| Formula | Space group | System | Method | Volume [Å3/atom] | lab value |
|---|---|---|---|---|---|
| TiMnIrSn | F-43m | - | r2SCAN meta-GGA | 14.9 | - |
| WCrSi2C4 | P3m1 | - | HISS | 11.2 | - |
| CaIrO3-type MgSiO3 | - | - | vdW-DF-C09 | 8.3 | MgSiO3 (Pbca): volume 10.39 Å³/atom (diffraction) |
| FePtNi10 | C2/m | -2.4% uniaxial strain along [010] | EAM (force field) | 11.0 | - |
| BaMnGe | P4/nmm | at 4 GPa | DFT (PBEsol) | 21.2 | BaMnGe (P4/nmm) at ambient pressure: volume 26.73 Å³/atom (diffraction) |
| WV2TaC4 | R3m | - | PET-OMat-S (machine-learned potential) | 10.0 | - |
| PtCd | P4/nmm | - | DFT (PBEsol) | 17.1 | - |
| KAgNaIrH6 | F-43m | - | DFT (PBEsol) | 10.9 | - |
| Mg4Sn3GeAs8 | P1 | - | HSE06 hybrid DFT | 27.0 | - |
| B3AlAsSb3 | P3m1 | - | r2SCAN meta-GGA | 19.4 | - |
| Y2CS | R3m | -1.5% biaxial strain in the (11-20) plane | DFT (PBEsol) | 18.1 | - |
| Zr2NS | P63/mmc | - | DFT-LDA | 14.3 | - |